Within revPBE+D3, LaCuOTe [P4/nmm] is found to have a volume per atom of 19.4 Å3/atom. Within revPBE, diaspore (AlO<sub>2</sub>H) [No. 62] is found to have a volume per atom of 7.8 Å3/atom. Experiment gives it a volume of 7.37 Å³/atom (diffraction).